Task: estimate the r²SCAN result for HfNiSi4 (space group R-3m).
Answer: volume 15.4 A^3/atom

Task: estimate the DFT-LDA result for CaGa2Al2 (space group P4/nmm).
Answer: density of states within about 0.2 eV of the Fermi energy 0.220 states/eV per atom

Task: estimate the HSEsol result for TiPt4Al3 (space group P4/mmm) (using the TiRh4Al3 cell parameters).
Answer: density of states within about 0.2 eV of the Fermi energy 0.360 states/eV per atom

Q: What does DFT-LDA give for sodium zinc arsenate (space group I-4) (remark: doubtful)?
A: The reciprocal of the direction-averaged inverse hole effective mass is 5.629 m0.

Task: estimate the HSE06+D3(BJ) result for ordered HgTeSe1.5S0.5 (space group Cm) ((001)-plane biaxial strain: +1.5%) (remark: without LO-TO splitting).
Answer: highest optical phonon frequency at Γ 318 cm-1

Q: What does HSE give for MgY2GeO6 (space group R-3)?
A: The volume is 10.9 A^3/atom.

Task: estimate the r²SCAN result for Al4PAsSb2 (space group R3m).
Answer: length of lattice vector a 4.154 angstrom, lattice parameter c 40.84 angstrom, ρ 3.734 g/cm^3 and nearest-neighbor distance averaged over all atoms 2.497 angstrom

As measured, InN (F-43m) has a highest zone-centre phonon of 457 cm⁻¹ (film, Raman scattering).
Task: estimate the GGA-PBEsol result for cubic indium mononitride ((110)-plane biaxial strain: -3%) (remark: without LO-TO splitting).
Answer: highest optical phonon frequency at Γ 481 cm-1

Task: estimate the HSE result for ordered Rb0.5K1.5S (space group P-4m2) (using the CsK3S2 cell parameters).
Answer: lowest Γ-point phonon frequency excluding acoustic modes (imaginary reported as negative) 54.70 cm-1

Q: What does PET-OMAD-S (machine-learned potential) give for SnSi2 (space group I-4m2) (at a pressure of 2 GPa)?
A: The average κL at 300 K is 25.72 W m-1 K-1, the κ_lat ⊥ c at 300 K is 29.51 W m-1 K-1 and the lattice thermal conductivity (κxx + κyy + κzz)/3 at 300 K with one isotope per element is 27.91 W m-1 K-1.

In experiments on Ti2N (P42/mnm), the volume is 12.37 Å³/atom (diffraction).
Q: What does PET-MAD-S 1.6 (machine-learned potential) give for ε-dititanium nitride (space group P4_2/mnm)?
A: The volume is 12.3 A^3/atom.

Q: What does HSE give for ordered In0.75Al0.25As0.5Sb0.5 (space group Cmm2)?
A: The volume is 30.1 A^3/atom.